Computed values

Na2SiO3 [#36]
functional: vdW-DF-cx
volume: 13 A^3/atom
expt.: volume 12.58 Å³/atom (diffraction)

orthorhombic BeSiN2 [Pna21]
functional: revTPSS
enthalpy of formation: -1.3 eV per atom

rock-salt KCl [Fm-3m]
functional: r2SCAN+rVV10
shear modulus (isotropic average): 11.0 GPa
E (polycrystalline average): 28.0 GPa
Poisson's ratio of a randomly oriented polycrystal: 0.278
elastic modulus C11: 52.4 GPa
elastic modulus C12: 5.4 GPa
elastic modulus C13: 5.4 GPa
expt.: shear modulus 10.5 GPa (rocksalt), Young's modulus 24 GPa (298 K, forged single crystal), Poisson's ratio 0.29 (rocksalt), C11 40.95 GPa (sylvite, single crystal, 298 K), C12 6.6 GPa (rocksalt)

KV2O4(IO3)3 [Ima2], on the r2SCAN structure
functional: HSE06
calculated band-gap energy: 2.8 eV

B19 TiPt
functional: PBEsol
enthalpy of formation: -0.9 eV per atom

lanthanum orthoferrite (LaFeO3)
functional: r2SCAN
spin moment at the Fe site: 3.79 μB
expt.: ordered moment 3.9 μB (orthorhombic perovskite, for Fe)

orthorhombic perovskite SmScO3
functional: PBEsol
remark: 4f levels left out
calculated band-gap energy: 4.4 eV
expt.: SmScO3 (Pnma): band gap 5.55 eV (film, ellipsometry)

lawsonite (CaAl2Si2O7(OH)2·H2O) [#63]
functional: optB86b-vdW
enthalpy of formation: -2.5 eV per atom
expt.: formation enthalpy -4846.4 kJ/mol for CaAl2Si2O7(OH)2(H2O) (lawsonite, 298.15 K)

neighborite (NaMgF3)
functional: r2SCAN+D4
volume: 11 A^3/atom
expt.: volume 11.17 Å³/atom (125 K, diffraction)

monoclinic TlGaSe2 [#15]
functional: LAK
cell parameter a: 11.062 Å
unit cell dimension b: 11.037 Å
c: 16.192 Å
∠(a, c): 100.12 deg
expt.: a = 10.772, b = 10.771, c = 15.636 Å (monoclinic layered, literature crystal structure, on the paper's own axes)

gray As [R-3m]
functional: r2SCANh
remark: it relaxed far from the starting structure
shear modulus (isotropic average): 14.1 GPa
E (polycrystalline average): 34.7 GPa
Poisson's ratio of a randomly oriented polycrystal: 0.228
elastic modulus C11: 120 GPa
elastic modulus C12: 20.9 GPa
elastic modulus C13: 7.0 GPa
expt.: Young's modulus 75.8 GPa, C11 130 GPa (trigonal, single crystal, 298 K), C12 30.3 GPa (single crystal, ultrasonic pulse echo), C13 64.3 GPa (trigonal, single crystal, 298 K)

dolomite CaMg(CO3)2 [R-3]
functional: PBE0
volume: 11 A^3/atom
expt.: volume 10.67 Å³/atom (297 K, diffraction)

B1 BaO
functional: B3LYP
remark: of the electrons alone, at long wavelengths
real part of the refractive index: 1.90
Δn: 0.000
expt.: refractive index 1.98 (rock-salt, at 589 nm)

Ir
functional: r2SCAN
magnetic moment: 0.0 μB per atom

ZnO
functional: r2SCAN+D3
elastic modulus C33: 222 GPa
elastic modulus C44: 37.1 GPa
elastic modulus C66: 39.4 GPa
expt.: C33 210.9 GPa (single crystal, 300 K), C44 42 GPa (wurtzite), C66 44.3 GPa (hexagonal, class 6mm)

La3S4 [I-43d]
functional: optB88-vdW
elastic modulus C33: 122 GPa
elastic modulus C44: 31.1 GPa
elastic modulus C66: 31.1 GPa

Na2CdSnS4 [#5]
functional: vdW-DF3-opt2
volume: 26 A^3/atom

C11b Hf2Cu
functional: LAK
enthalpy of formation: -0.1 eV per atom

BiNbO4 [#52]
functional: r2SCAN+D4
enthalpy of formation: -2.4 eV per atom

Ba2BiFeS5 [#62]
functional: r2SCAN
cell parameter a: 12.204 Å
unit cell dimension b: 8.914 Å
c: 8.983 Å
expt.: a = 12.121, b = 8.913, c = 8.837 Å (293 K, diffraction, on the paper's own axes)

C15 ZrMo2 [#227]
functional: r2SCAN-L
volume: 18 A^3/atom
expt.: volume 18.36 Å³/atom (diffraction)

YCu2 [#74]
functional: LAK
enthalpy of formation: -0.2 eV per atom

K3YF6 [#14]
functional: PBEsol
remark: the highest polar mode's
ω_TO(Γ): 407 cm^-1

Bi2Ga4O9 [Pbam]
functional: r2SCAN0
elastic modulus C33: 241 GPa
elastic modulus C44: 74.8 GPa
elastic modulus C66: 84.5 GPa

hcp Ho
functional: HSEsol
volume: 31 A^3/atom
expt.: volume 31.12 Å³/atom (diffraction)

K3Mo10O30 [C2/m]
functional: HSE06+D3
magnetic moment: 0.0 μB per atom

alpha-CsCl [Pm-3m], on the r2SCAN+rVV10 structure
functional: PBE0
calculated band-gap energy: 7.4 eV
expt.: band gap 8.3 eV (CsCl type, mostly low-temperature values)

Nb [Im-3m]
functional: r2SCAN
atomisation energy per atom: 6.43 eV per atom
expt.: cohesive energy 7.47 eV per atom

1T-PtS2 [#164]
functional: B3LYP
remark: it relaxed far from the starting structure
highest Γ phonon frequency (with NAC): 332 cm^-1

SnGeS3 [#14]
functional: BEEF-vdW
enthalpy of formation: -0.4 eV per atom

KZn4(BO3)3 [P2/c]
functional: r2SCAN+rVV10
cell parameter a: 6.801 Å
unit cell dimension b: 4.981 Å
c: 12.359 Å
∠(a, c): 91.61 deg

BaMgF4 [Cmc21]
functional: rev-vdW-DF2, Reuss's bound, as under hydrostatic pressure
B_0: 56 GPa
expt.: bulk modulus 60.65 GPa (orthorhombic, 293 K, adiabatic, Hill average of single-crystal constants, ultrasonic pulse)